tetragonal Rh2MgCaN2 (P4/mmm) | HSE06 | average volume per atom: 14.5 Å³/atom
SO3 (P6322) | r2SCAN | average volume per atom: 7.4 Å³/atom [experiment: SO3 (Pna21): volume 14.34 Å³/atom (diffraction)]
TiAgInSn (Pmmm), on the lattice of ZrAgInSn | HSE06 | electronic density of states near the Fermi level (within about 0.2 eV): 0.411 states/eV per atom | mean Fermi speed: 5.566 10⁵ m/s
tetragonal AuPtAl2Ba (I4mm) | HSE06 | formation energy from the elements: -0.81 eV atom⁻¹
tetragonal ZnNi2Au (I-4m2), lattice parameters set to AuCu2Zn values | r2SCAN+rVV10 | electronic density of states near the Fermi level (within about 0.2 eV): 1.134 states/eV per atom | mean Fermi speed: 2.340 10⁵ m/s | spin polarisation of the electronic states near the Fermi level: -69.43 % | largest single-site spin moment (m_max): 0.496 Bohr magnetons
monoclinic strontium molybdenum trioxide (C2/m) | BEEF-vdW | electronic density of states near the Fermi level (within about 0.4 eV): 0.428 states/eV per atom
orthorhombic AlGa3P2As2 (Fmm2), sheared by +3.6% between the [010] and [001] axes | r2SCAN | strain-induced change in total energy: 5.641 meV atom⁻¹ | σ_shear: 2.332 GPa
monoclinic Sr5BaSSe3Te2 (Cm) | PET-MAD-S 1.6 (machine-learned potential) | formation energy from the elements: -2.29 eV atom⁻¹
kesterite CZGeS, -1.5% (110) biaxial strain | PBEsol | lowest ω_opt(Γ) (< 0 if imaginary): 76.40 cm⁻¹
cubic diamond (carbon), sheared by +1.12% between the [001] and [110] axes | GW (G₀W₀@HSE06) | calculated energy gap: 5.88 eV [experiment: unstrained C (diamond, Fd-3m): band gap 5.6 eV (300 K)]
hexagonal InMn (P6/mmm), +2% [11-20] uniaxial strain | PBEsol (remark: without LO-TO splitting) | top zone-centre optical mode: 252 cm⁻¹
cubic CuSnGe (F-43m) | HISS (remark: doubtful) | electronic density of states near the Fermi level (within about 0.2 eV): 0.440 states/eV per atom | mean Fermi speed: 11.28 10⁵ m/s
tetragonal BSi2P (I-42d), under 2 GPa | HSE06 (remark: without LO-TO splitting) | top zone-centre optical mode: 794 cm⁻¹
trigonal Zr3S2Se4 (P-3m1), lattice parameters set to Pt3S2Se4 values | HSE06+D3(BJ) (remark: doubtful: it relaxed to a cell whose proportions differ from the given one's by over 8%; without LO-TO splitting) | top zone-centre optical mode: 383 cm⁻¹
tetragonal NiHfGe2 (P4/nmm) | PET-OMat-S (machine-learned potential) | average volume per atom: 16.0 Å³/atom
rhombohedral Sn2AlCuO6 (R3), under 8 GPa | HSEsol (remark: doubtful) | calculated minimum vertical band gap: 1.372 eV
LaAuGe2 (R-3m) | r2SCAN | calculated energy gap: 0.00 eV
hexagonal Zn5Sr (P6/mmm) | optB86b-vdW | formation energy from the elements: -0.18 eV atom⁻¹
orthorhombic ZnHgMg2Te4 (Pmm2), +0.8% (100) biaxial strain | PBEsol (remark: doubtful) | mean high-frequency relative permittivity: 8.207 | polarization-averaged long-wavelength refractive index: 2.865
trigonal AlGa4BAs6 (P3m1) | r2SCAN0 | calculated energy gap: 1.45 eV
Na2LiN9 (C2/m) | r2SCAN | average distance between Li and its 6 nearest neighbours: 2.296 Å | average distance between Na and its 6 nearest neighbours: 2.468 Å
monoclinic CdMnCl2 (C2/m) | SOGGA | calculated energy gap: 0.00 eV
GeSi3 (Cmcm) | r2SCAN | B0: 91 GPa
ZnAl2S4 (P-42m) | PBEsol | formation energy from the elements: -1.01 eV atom⁻¹
tetragonal IrHf (P4/mmm) | r2SCAN | electronic density of states near the Fermi level (within about 0.2 eV): 0.688 states/eV per atom | mean Fermi speed: 5.265 10⁵ m/s
cubic GaNi4Sc (F-43m) | SevenNet-0 (machine-learned potential) | formation energy from the elements: -0.45 eV atom⁻¹
HgZn4SSe4 (R3m), +0.5% biaxial strain in the (10-10) plane | CAM-B3LYP | calculated minimum vertical band gap: 3.580 eV | strain-induced change in total energy: 0.432 meV atom⁻¹ | average in-plane stress (tensile positive): 0.579 GPa
rhombohedral Bi2CaSrBa2Br2 (R3m) | rev-vdW-DF2 | formation energy from the elements: -1.53 eV atom⁻¹
Ga2AlAsSb2 (P3m1), +2.25% uniaxial strain along [0001], other dimensions held | HSE06 | strain-induced change in total energy: 5.110 meV atom⁻¹ | applied uniaxial stress (σ > 0 for tension): 2.629 GPa
hexagonal BiTeF (P63mc), -2% (0001) biaxial strain | PBEsol | ε(0): 27.4
cubic Li8PoTe3 (Pm-3m) | PBEsol | formation energy from the elements: -0.98 eV atom⁻¹
rhombohedral rubidium hexachlorozirconate (R-3) | HSE06+D3 | average volume per atom: 30.3 Å³/atom [experiment: Rb2ZrCl6 (Fm-3m): volume 29.29 Å³/atom (diffraction)]